[DFT (PBEsol)] VTaO5 (Pmn2_1), constrained to the TaNbO5 lattice: mean nearest-neighbour (NN) spacing = 1.820 angstrom, average distance from the V site to its 6 nearest neighbors = 1.985 angstrom
[DFT (PBE)] GeSi2O6 (C2) (remark: doubtful): reciprocal of the direction-averaged inverse hole effective mass = 3.506 m0
[PET-OMAD-S (machine-learned potential)] Al4Ga4As7Sb (Pm), -1% [001] uniaxial strain: mean atomic volume = 23 Å³ per atom
[MACE-MPA-0 (machine-learned potential)] SnGe2Si2 (Cm), -1% (100) biaxial strain: mean atomic volume = 24 Å³ per atom
[MACE-MPA-0 (machine-learned potential)] ZrSiC2 (P3m1), -1% (0001) biaxial strain: ΔE vs. the undeformed cell = 2.268 meV atom⁻¹, mean in-plane stress (negative in compression) = -2.784 GPa
[revTPSS] Si2GeSn (R3m): average DOS within approximately ±0.2 eV of the Fermi level = 0.061 states/eV per atom
[rev-vdW-DF2] AuO2F6 (P-1), +3% (001) biaxial strain: ΔE vs. the undeformed cell = 0.975 meV atom⁻¹, mean in-plane stress (negative in compression) = 0.544 GPa
[r2SCAN meta-GGA] Sn3N4 (P31c): electron effective mass m* = 0.12 m0
[optB86b-vdW] PdNiMn2 (P4/mmm): total magnetic moment per atom = 0.0 μ_B/atom
[DFT (PBE)] Zr3HfO8 (Amm2), -3% [001] uniaxial strain: length of lattice vector a = 3.626 angstrom, b-axis length = 7.249 angstrom, cell length c = 10.22 angstrom, calculated density = 7.171 g/cm³, mean nearest-neighbour (NN) spacing = 2.086 angstrom, minimum first-shell coordination distance d_min of Hf = 2.077 angstrom
[DFT (PBEsol)] Ti2N2FBr, nanosheet, in-plane ε_xx = ε_yy = +1%: calculated E_g (direct) = 0.510 eV
[rigid-ion Morse (force field)] Sn3GeO8 (P2), -1% uniaxial strain along [010]: ΔE vs. the undeformed cell = 0.955 meV atom⁻¹, uniaxial stress (+ tensile, − compressive) = -2.741 GPa
[DFT (PBEsol)] Ti2TaW3 (P3m1), +1.6% biaxial strain in the (0001) plane: average DOS within approximately ±0.2 eV of the Fermi level = 1.087 states/eV per atom, ΔE vs. the undeformed cell = 8.374 meV atom⁻¹, mean in-plane stress (negative in compression) = 5.475 GPa
[DFT-LDA] CdSnO2 (P4mm): calculated E_g (direct) = 1.109 eV
[DFT (PBEsol)] CaLi4N2 (I4_1/amd), +2.4% (001) biaxial strain: ΔE vs. the undeformed cell = 5.687 meV atom⁻¹, mean in-plane stress (negative in compression) = 3.189 GPa
[LAK] Fe3Mn (P4/mmm): total magnetic moment per atom = 2.8 μ_B/atom
[r2SCAN meta-GGA] Ir (Fd-3m): mean atomic volume = 15 Å³ per atom; vs observed: Ir (Fm-3m): volume = 14.15 Å³/atom (diffraction)
[DFT (PBEsol)] Ag2BaGeS4 (I-42m), +1% (001) biaxial strain: electron effective mass m* = 0.20 m0
[DFT (PBE)] Pd5IrGeSi2 (Amm2), +3% biaxial strain in the (010) plane, other dimensions held: calculated electronic band gap = 0.0 eV
[PET-OMat-S (machine-learned potential)] ZnMg2O3 (P-3m1), -2% (0001) biaxial strain: lowest optical-branch frequency at the BZ center (negative for an imaginary mode) = 137.1 cm-1
[MACE-MPA-0+D3(BJ) (machine-learned potential)] RbNaO8I2 (R3m) (remark: doubtful: it relaxed to a cell whose proportions differ from the given one's by over 8%): formation enthalpy = -0.8 eV atom⁻¹
[DFT-LDA] spinel Ga2ZnO4 (Fd-3m) (remark: doubtful: it includes the strain energy of another functional's geometry): formation enthalpy = -2.1 eV atom⁻¹
[DFT (PBEsol)] SnHfZn4O8 (P2/m): reciprocal of the direction-averaged inverse hole effective mass = 1.207 m0
[DFT (PBE)] Nb2CN (P4/mmm): average DOS within approximately ±0.2 eV of the Fermi level = 0.453 states/eV per atom, average Fermi velocity = 7.610 10⁵ m/s
[DFT (PBEsol)] FePtPdNi (Pmmm), -1.5% biaxial strain in the (010) plane: total magnetic moment per atom = 1.2 μ_B/atom
[HSE06@PBE] layered perovskite MgRb2F4: calculated E_g (direct) = 8.834 eV
[DFT (PBEsol)] Cr4FeMnS8 (F-43m), -3% [110] uniaxial strain (remark: not the ground state): mean atomic volume = 17 Å³ per atom
[DFT (PBE)] Ti2Ni (Fm-3m): mean atomic volume = 17 Å³ per atom; vs observed: Ti2Ni (Fd-3m): volume = 14.94 Å³/atom (diffraction)
[DFT (PBE)] ZrAl2BaO6 (R32), P = 12 GPa: mean atomic volume = 11 Å³ per atom
[r2SCAN+rVV10] Co3RuSi4 (R3), +1% (0001) biaxial strain: total magnetic moment per atom = 0.2 μ_B/atom
[DFT (PBE)] Zn2As3I (C2/c), constrained to the Hg2As3I lattice: electron effective mass m* = 0.26 m0
[PET-MAD-S 1.6 (machine-learned potential)] NbAlPb2O6 (P4/mmm), under uniaxial strain of +3% in the [110] direction, other dimensions fixed: ΔE vs. the undeformed cell = 10.24 meV atom⁻¹, uniaxial stress (+ tensile, − compressive) = 8.706 GPa